{"compound": "WBa₂O₅", "space_group": "Pnma, No. 62", "system": "+1% uniaxial strain along [001]", "method": "r²SCAN-L", "calculated Eg (direct) [eV]": 3.050, "expt.": "unstrained WBa2O5 (Pnma): band gap = 3.9 eV (powder, UV-vis diffuse reflectance)"}
{"compound": "MoTiN₂", "space_group": "P312, No. 149", "method": "r²SCAN-L", "atomic volume [A^3/atom]": 10}
{"compound": "SnMg₄Te₅", "space_group": "I4/mmm, No. 139", "method": "MACE-MPA-0 (machine-learned potential)", "incompressibility [GPa]": 39}
{"compound": "cristobalite-type AlPO₄", "space_group": "I4̄, No. 82", "method": "r²SCAN", "energy per atom referenced to the Cmcm structure [meV/atom]": -52.33}
{"compound": "Hf3Cu2", "space_group": "I4/mmm", "system": "at 4 GPa", "method": "HSEsol", "density of electronic states g(E) within roughly 0.2 eV on either side of the Fermi level [states/eV per atom]": 0.519}
{"compound": "SnLiCo₂", "space_group": "Fm3̄m, No. 225", "method": "PET-OMat-S (machine-learned potential)", "remark": "without LO-TO splitting", "highest optical phonon frequency at Γ [cm⁻¹]": 411}
{"compound": "ZnCuZrMg", "space_group": "F4̄3m, No. 216", "method": "HSE06", "lowest zone-center optical phonon frequency (negative if imaginary) [cm⁻¹]": 125.5}
{"compound": "TiSnSe₂Te₂", "space_group": "P3m1, No. 156", "method": "rVV10", "incompressibility [GPa]": 32}
{"compound": "TiVCN", "space_group": "P2/m, No. 10", "method": "AM05", "atomic volume [A^3/atom]": 9}
{"compound": "PtNb", "space_group": "Pmma, No. 51", "system": "+1.6% uniaxial strain along [001], other dimensions held", "method": "SevenNet-0 (machine-learned potential)", "lowest zone-center optical phonon frequency (negative if imaginary) [cm⁻¹]": 62.48}
{"compound": "MgCN2", "space_group": "R-3m", "system": "+1% biaxial strain in the (11-20) plane, other dimensions held", "method": "PBEsol", "calculated band gap [eV]": 3.6}
{"compound": "B3P2N", "space_group": "P3m1", "method": "HISS", "lowest zone-center optical phonon frequency (negative if imaginary) [cm⁻¹]": 148.6}
{"compound": "Ti2VSi2", "space_group": "P4/mbm", "system": "-0.5% uniaxial strain along [110]", "method": "r²SCAN", "average transverse strain [%]": 0.136}
{"compound": "Al₄GaAuSc", "space_group": "P4/mmm, No. 123", "method": "PBEsol", "atomic volume [A^3/atom]": 18}
{"compound": "Y₄GaN₅", "space_group": "Imm2, No. 44", "method": "AM05", "electron effective mass [m₀]": 0.32}
{"compound": "MoAs₂", "space_group": "C2/m, No. 12", "system": "+4.5% uniaxial strain along [001]", "method": "r²SCAN", "remark": "without LO-TO splitting", "highest optical phonon frequency at Γ [cm⁻¹]": 298}